First-principles data

TPSSh run on Cs2NaAlCl6 in Fm-3m finished: calculated VBM–CBM gap = 5.3 eV
HSE06 hybrid DFT run on ZnHfN2 in P3m1 finished: calculated minimum direct band gap = 3.626 eV
HSE06 hybrid DFT run on AgZnAsO₄ in I-4, no. 82, (001) plane strained biaxially by +1.5% finished: calculated minimum direct band gap = 3.487 eV
optPBE-vdW run on ordered GaSb₀.₇₅As₀.₂₅ in Cm, no. 8 finished: atomic volume = 29 Å3/atom
vdW-DF-cx run on Ba₂AuCu in Fm-3m, no. 225 finished: density of states within about 0.2 eV of the Fermi energy = 0.887 states/eV per atom, Hill shear modulus = 19.84 GPa, VRH-averaged elastic modulus E = 51.21 GPa, C11 = 64.54 GPa, C12 = 28.83 GPa, C44 = 21.29 GPa
r2SCAN+rVV10 run on Fe₂CoPtNi₂ in P4mm, no. 99 finished: E_form = -0.1 eV/atom
WC run on Zn₂PtAg in P4/mmm, no. 123 finished: density of states within about 0.2 eV of the Fermi energy = 0.215 states/eV per atom
r2SCAN+D3(BJ)-ATM run on KHI₂ in I4/mcm, no. 140 finished: average ε_∞ = 3.325, polarization-averaged long-wavelength refractive index = 1.823, birefringence (n_e − n_o) = -0.267
r2SCAN meta-GGA run on LaScO2S in P4mm (remark: doubtful) finished: lattice thermal conductivity κ_L along c at room temperature = 12.13 W/(m K)
MS0 run on L12 CrPd₃ in Pm-3m, no. 221, -1% strain applied along the [001] axis finished: atomic volume = 14 Å3/atom
DFT (PBEsol) run on Pb3Hf2ZrO9 in P3m1 finished: minimum optical phonon frequency ω_min at the Γ point (imaginary modes negative) = 30.50 1/cm, average ε_∞ = 5.945, polarization-averaged long-wavelength refractive index = 2.438, birefringence (n_e − n_o) = -0.050
PET-OMat-S (machine-learned potential) run on Ba₂Au₂Zn in Immm, no. 71 finished: atomic volume = 31 Å3/atom
HSE06 hybrid DFT run on ordered In₀.₅Al₀.₅P₀.₅As₀.₅ in R3m, no. 160, (0001) biaxial strain, ε_∥ = +1%, ε_⊥ = 0 finished: calculated VBM–CBM gap = 1.9 eV
DFT (PBEsol) run on PtCu₂Ga in P4/mmm, no. 123 finished: calculated VBM–CBM gap = 0.0 eV
PET-MAD-S 1.6 (machine-learned potential) run on ordered Cd₀.₄Hg₀.₄Zn₀.₂S in Cm, no. 8 finished: bulk modulus B_0 = 60 GPa
HSE06 hybrid DFT run on V5Ga in Cmmm finished: minimum optical phonon frequency ω_min at the Γ point (imaginary modes negative) = 141.8 1/cm
vdW-DF3-opt2 run on boron monosulfide (BS) in Fmm2, no. 42 finished: atomic volume = 14 Å3/atom
MACE-MPA-0+D3(BJ) (machine-learned potential) run on Na2SiGeH6 in Pm finished: atomic volume = 13 Å3/atom
r2SCAN meta-GGA run on Ga₆P₂As₃Sb in P-4m2, no. 115 finished: minimum optical phonon frequency ω_min at the Γ point (imaginary modes negative) = 50.96 1/cm
PET-OMat-S (machine-learned potential) run on ordered Mg₀.₅Cd₀.₅SnPAs in P1, no. 1, +3% strain along [100], no Poisson relaxation (remark: without LO-TO splitting) finished: top zone-centre optical mode = 320 1/cm
WC run on alpha-Sn in Fd-3m finished: density of states within about 0.2 eV of the Fermi energy = 0.079 states/eV per atom
MACE-MPA-0 (machine-learned potential) run on Ti₃Fe₃Ir₃In₂Ga in Imm2, no. 44 finished: bulk modulus B_0 = 162 GPa
DFT (PBEsol) run on V5Pt in Cmmm finished: density of states within about 0.2 eV of the Fermi energy = 0.849 states/eV per atom, Hill shear modulus = 79.87 GPa, VRH-averaged elastic modulus E = 214.1 GPa, Poisson's ratio from the Hill-averaged bulk and shear moduli = 0.341, longitudinal acoustic velocity (polycrystalline average) = 5.916 km/s, transverse sound velocity v_t of the polycrystalline aggregate = 2.909 km/s
rev-vdW-DF2 run on ordered ScOBr₀.₅I₀.₅ in P4mm, no. 99 (remark: without LO-TO splitting) finished: top zone-centre optical mode = 566 1/cm
PET-MAD-S 1.6 (machine-learned potential) run on AlB₂P₂Sb in P3m1, no. 156 finished: E_form = -0.1 eV/atom
HSE06 hybrid DFT run on Al₄PBiSb₂ in P-4m2, no. 115 finished: C13 = 43.60 GPa, C33 = 89.97 GPa, C44 = 42.21 GPa, Poisson's ratio from the Hill-averaged bulk and shear moduli = 0.260, longitudinal acoustic velocity (polycrystalline average) = 4.854 km/s, transverse sound velocity v_t of the polycrystalline aggregate = 2.763 km/s
DFT (PBEsol) run on MgPt₆Sn in P4/mmm, no. 123 (remark: without LO-TO splitting) finished: top zone-centre optical mode = 297 1/cm
PET-OMAD-S+D3(BJ) (machine-learned potential) run on beta-arsenic(III) telluride, (0001) plane strained biaxially by +0.8% (remark: without LO-TO splitting) finished: top zone-centre optical mode = 191 1/cm [experiment: unstrained As2Te3 (R-3m): highest zone-centre phonon 198.3 cm⁻¹ (powder, 295 K, Raman scattering)]
HSE06 hybrid DFT run on MgNi₂In in P6₃/mmc, no. 194 finished: density of states within about 0.2 eV of the Fermi energy = 0.482 states/eV per atom
MS0 run on NaAg2Cl3 in I4/mmm finished: conduction-band effective mass = 0.33 m_0
PBE0 run on InB₄NAs₄ in R3m, no. 160, (10-10) biaxial strain, ε_∥ = +2.4%, ε_⊥ = 0 finished: calculated minimum direct band gap = 1.330 eV, strain energy E_s = 17.51 meV atom⁻¹, half-trace of the in-plane stress tensor (compression negative) = 7.865 GPa
HSE06 hybrid DFT run on KLi₂F₃ in Immm, no. 71 finished: lattice parameter a = 3.473 Å, b = 4.053 Å, c = 9.919 Å, theoretical density = 2.616 g/cm³, mean distance to the closest neighbouring atom = 2.038 Å, min. K–1NN distance = 2.669 Å